First-principles data

ordered NiGe0.5Si0.5, film with its surfaces parallel to the (100) planes, thickness ≈ 9 Å by DFT (LDA) -> work function Φ 4.9 eV
NiPt in P-6m2, (11-20) surface, 5.4 Å film by vdW-DF-cx -> work function Φ 5.0 eV
Hf3CN2(100) surface in No. 12, t_film = 4.9 Å by DFT (r2SCAN) -> work function Φ 3.7 eV
PdNiSi in P3m1, (11-20) surface, 4.0 Å film by DFT-PBEsol -> work function Φ 4.7 eV
Ta(111) surface in No. 229, t_film = 4.7 Å by DFT-PBEsol -> work function Φ 3.8 eV [measured: work function = 4 eV (bcc, single crystal, (111) face, thermionic emission)]
trigonal Te(0001) surface, t_film = 4.0 Å by DFT (r2SCAN) -> work function Φ 4.3 eV [measured: Te (P3121): work function = 4.7 eV (contact potential)]
CaInAl2As(11-20) surface in No. 156, t_film = 8.8 Å by DFT-PBE -> work function Φ 3.4 eV
MnCoAs in Pmm2, (100) surface, 12.4 Å film by DFT-PBEsol -> work function Φ 4.3 eV
C54 TiSi2(100) surface in No. 70, t_film = 4.8 Å by DFT (LDA) -> work function Φ 4.2 eV [measured: TiSi2 (Fddd): work function = 4.53 eV (photoemission in ultrahigh vacuum)]
Mo2Re(100) surface in No. 69, t_film = 4.7 Å by DFT (r2SCAN) -> work function Φ 4.0 eV
HfMoC(11-20) surface in No. 156, t_film = 4.7 Å by DFT-PBE -> work function Φ 3.4 eV
Ba2Ni5Ge4 in C2/m, (100) surface, 10.8 Å film by DFT-PBEsol -> work function Φ 3.0 eV
half-Heusler TaFeSb(110) surface in No. 216, t_film = 6.3 Å by DFT (r2SCAN) (remark: doubtful) -> work function Φ 4.2 eV
NbAl12 in Im-3, (001) surface, 11.4 Å film by DFT (LDA) -> work function Φ 4.1 eV
CoPd(10-10) surface in No. 166, t_film = 4.6 Å by DFT-PBEsol -> work function Φ 4.8 eV
TaSeS in No. 160, freestanding sheet, 3-layer stack by PBE+D3(BJ) (remark: doubtful) -> work function Φ 5.7 eV
TaB, (110) film, about 11 Å thick by DFT-PBE -> work function Φ 4.3 eV
CoPdGe2(100) surface in No. 4, t_film = 14.3 Å by DFT-PBEsol -> work function Φ 4.7 eV
PdAu(11-20) surface in No. 166, t_film = 9.9 Å by DFT-PBEsol -> work function Φ 5.1 eV
MgAg2Al(110) surface in No. 225, t_film = 9.2 Å by DFT-PBE -> work function Φ 4.3 eV
Mg2AgZn in Fm-3m, (110) surface, 14.1 Å film by DFT (r2SCAN) -> work function Φ 4.0 eV
ordered TaAs0.5P0.5, film with its surfaces parallel to the (11-20) planes, thickness ≈ 10 Å by vdW-DF-cx -> work function Φ 4.2 eV
mitrofanovite Pt3Te4 in R-3m, (10-11) surface, 6.9 Å film by DFT-PBEsol -> work function Φ 4.7 eV
breithauptite (NiSb) in P63/mmc, (10-10) surface, 13.6 Å film by DFT-PBEsol -> work function Φ 4.6 eV